- tetragonal Mn2FeGe (No. 123): GGA-PBEsol orbital magnetic moment μL of the most magnetic species 0.023 μ_B
- orthorhombic Ba2ZnS3 (No. 62): GW (G0W0@r2SCAN) calculated energy band gap 3.19 eV [experimental value: band gap = 3.18 eV (powder, optical absorption spectrum)]
- monoclinic Rh7Sn3 (No. 12), at p = 9 GPa: r²SCAN maximum first-shell bond length around rhodium 2.884 Å, ΔV/V0 -3.834 %
- tetragonal Mn2Au3 (No. 139): vdW-DF-cx electronic DOS in a window of about ±0.2 eV centered on the Fermi energy 0.440 states/eV per atom, degree of spin polarisation around EF -29.54 %, maximum site-projected spin moment 3.827 μ_B
- C4H6I2N2Zn (Cmcm), at 2 GPa: r2SCAN+D3(BJ) (remark: without LO-TO splitting) highest optical phonon frequency at Γ 3182 1/cm
- trigonal CuZnS2 (No. 156): SevenNet-l3i5 (machine-learned potential) volume 19.0 Å^3/atom
- rhombohedral Ag2HfCl6 (No. 148): DFT-LDA K0 34 GPa
- tetragonal MgCd2Hg2Se5 (No. 119), (001) in-plane biaxial strain of +0.8%: revM11 (remark: doubtful: the k-mesh, or the interpolation on it, may be too coarse) calculated energy band gap 6.11 eV
- CdRuNi2C (P4/mmm), +4.5% uniaxial strain along [100], other dimensions held: MACE-MPA-0 (machine-learned potential) strain energy 15.82 meV atom⁻¹, tension-positive uniaxial stress 8.574 GPa
- Magnéli phase V9O17, (001) in-plane biaxial strain of -0.75%: DFT-LDA degree of spin polarisation around EF 63.04 %
- tetragonal SbSeO (No. 139): r²SCAN volume 19.1 Å^3/atom
- tetragonal CSe2 (No. 136), at p = 1 GPa: r2SCAN+D3(BJ) (remark: doubtful) hole eff. mass (directional harmonic avg.) 0.720 m0